First-principles data

rSCAN predicts that trigonal NbAlC2 (P3m1, #156) has a calculated band gap of 0.00 eV.

DFT-PBEsol predicts that monoclinic NiCo2Pd3Si3 (Pm, #6) has a calculated band gap of 0.00 eV.

DFT (LDA) predicts that cubic In3Mg (Pm-3m, #221) has a formation energy of -0.07 eV per atom.

PET-OMat-S (machine-learned potential) gives SnOS (P4/nmm) a volume of 16.5 Å³ per atom.

DFT-PBE gives orthorhombic W3Ta (Cmmm, #65) a density of states within about 0.2 eV of the Fermi level of 0.388 states/eV per atom and a mean Fermi velocity of 7.204 10⁵ m/s.

Experimentally, unstrained Pt3Mn (Pm-3m) has an ordered moment of 3.6 μB (for Mn, 77 K, neutron diffraction with magnetization). DFT (LDA) gives L12 Pt3Mn (Pm-3m) (on the lattice of Pt3Zn) a density of states within about 0.2 eV of the Fermi level of 0.857 states/eV per atom, a spin polarisation near the Fermi level of 35.80 % and a largest spin moment on one atom of 3.554 μB.

EAM (force field) predicts that orthorhombic CuNi (Cmmm, #65) has a volume of 11.9 Å³ per atom.

DFT-PBEsol predicts that rhombohedral In7P6As (R3m, #160) (+1.6% isotropic strain within the (0001) plane) has a volume of 26.4 Å³ per atom.

DFT-PBEsol predicts that Ti2VCN2 (C2/m) (-1.5% biaxial strain in the (100) plane, other dimensions held) (remark: doubtful) has an energy relative to the unstrained cell of 9.611 meV/atom.

SevenNet-0 (machine-learned potential) gives tetragonal Sn2PbSrO6 (P4/mmm, #123) (remark: without LO-TO splitting) a highest zone-center phonon of 696 cm⁻¹.

DFT (r2SCAN) gives tetragonal CuCs3F5 (P4/mbm, #127) ([110] axis strained uniaxially by +3%) a magnetic moment of 0.11 μB per atom.

PET-OMat-S (machine-learned potential) predicts that tetragonal Zn5Cu4Ni (P4/mmm, #123) has a volume of 12.8 Å³ per atom.

DFT-PBE predicts that monoclinic GaMgTe2I (P2/m, #10) has a volume of 33.2 Å³ per atom.

As measured, GaN (P63mc) has a volume of 11.52 Å³/atom (diffraction). DFT-PBE predicts that zinc-blende GaN (F-43m) has a volume of 11.8 Å³ per atom.

When Cd0.5Zn0.5S0.5Se0.5 (wurtzite, P63mc) is measured, the band gap is 2.45 eV (film, 300 K, optical transmission). DFT-PBE predicts that CdZnSSe (P3m1) (on the lattice of HgZnSSe) has a calculated band gap of 0.65 eV.

r2SCAN+D3(BJ) gives W3MoSe3Te5 (Pm) (+0.8% uniaxial strain along [010]) a longest distance from Se to its first shell of neighbours of 2.697 Å.

DFT-PBE predicts that hexagonal TiSiO4 (P-6m2, #187) ([11-20] axis strained uniaxially by +0.5%) has a mean electronic relative permittivity of 2.595 and a long-wavelength refractive index (mean over directions) of 1.611.

TPSS predicts that rhombohedral GaBSb2 (R3m, #160) has a volume of 23.6 Å³ per atom.

DFT (LDA) predicts that monoclinic GeCSi10 (Cm, #8) has a volume of 18.0 Å³ per atom.

Experiment gives Mn2Sb (P4/nmm) an ordered moment of 3.87 μB (single crystal, for Mn, single-crystal neutron diffraction extrapolated to 0 K). DFT (r2SCAN) gives tetragonal Mn2Sb (P4/nmm) (remark: not the ground state) a density of states within about 0.2 eV of the Fermi level of 0.596 states/eV per atom, a spin polarisation near the Fermi level of -39.90 % and a largest spin moment on one atom of 3.957 μB.

DFT-PBEsol predicts that theta-Al2O3 (C2/m) (at 7.5 GPa) has an electron effective mass of 0.38 electron masses.

DFT-PBEsol gives trigonal Zn3S2Se (P3m1, #156) a lattice constant a of 3.854 Å, a lattice constant c of 9.450 Å, a density of 4.633 g/cm³ and a mean distance to the nearest neighbour of 2.337 Å.

PBE+U gives hexagonal WGd3O6Cl3 (P6_3/m, #176) a formation energy of -3.09 eV per atom.

Measurements on Ag (Fm-3m) find a bulk modulus of 103.6 GPa. DFT-PBE predicts that fcc Ag has a bulk modulus of 92 GPa.